First-principles data

Formula  Space group  Case  Functional  Remark  Atomic volume [Å³ per atom]  measured
magnesium tungstate  Cmcm  -  SevenNet-0 (machine-learned potential)  -  14.0  MgWO4 (P2/c): volume 10.98 Å³/atom (diffraction)
LaFeNi4  P-6m2  -  DFT (PBEsol)  -  14.0  -
MnMo  Cmmm  -1% uniaxial strain along [100]  DFT (PBEsol)  -  13.2  -
cubic perovskite CsCdF3  Pm-3m  -  DFT (PBE)  -  18.8  -
ordered In₀.₇₅Ga₀.₂₅N  Pm  +3% uniaxial strain along [010]  DFT (PBEsol)  -  14.5  -
Bi₄GeSnTe₈  C2/m  -2.25% biaxial strain in the (001) plane  MACE-MPA-0 (machine-learned potential)  -  32.3  -
ordered Sc₀.₅Ga₀.₅N  P4/mmm  -  DFT (PBEsol)  -  10.4  -
ScBN2  Pmn21  -  MACE-MPA-0+D3(BJ) (machine-learned potential)  -  8.8  -
HfO₈TiW₂  P2/m  +1.2% biaxial strain in the (001) plane  PET-OMat-S (machine-learned potential)  doubtful: it relaxed to a cell whose proportions differ from the given one's by over 8%  12.1  -
CsF₅K₂Mn  P4/mbm  -  PBE+U  -  20.1  -
antimony(III) telluride  R3̄m  at 4.5 GPa  PBE+D3(BJ)  -  29.0  Sb2Te3 (R-3m) at ambient pressure: volume 31.97 Å³/atom (302 K, diffraction)
SiGe  P-6m2  -0.5% biaxial strain in the (10-10) plane  Tersoff (force field)  -  21.1  -